When BCuHg2S4 (I-4, No. 82) is calculated with r2SCAN, the lattice constant a is 5.499 angstrom, the c is 10.19 angstrom, the D_calc is 6.506 g/cc and the mean nearest-neighbour (NN) spacing is 2.147 angstrom.
When AgIr2Ru3 (P3m1, No. 156) is calculated with MGGAC, the electronic density of states near the Fermi level (within about 0.2 eV) is 0.951 states/eV per atom.
In experiments on unstrained HfSe2 (P-3m1), the band gap is 1.24 eV (300 K, transmittance and thermoreflectance). We ran PBE0 on CdI2-type hafnium diselenide (-0.8% uniaxial strain parallel to [11-20]) and found that its calculated E_g is 1.87 eV.
When CaNbSbO6 (Cm) is calculated with PBEsol, the arithmetic mean of the Voigt and Reuss shear moduli is 47.13 GPa, the isotropic Young's modulus in the Voigt–Reuss–Hill (VRH) scheme is 120.8 GPa, the polycrystalline Poisson's ratio ν (Hill average) is 0.282, the speed of sound (longitudinal, polycrystalline) is 5.750 km s⁻¹ and the transverse acoustic velocity v_T in polycrystalline form is 3.169 km s⁻¹.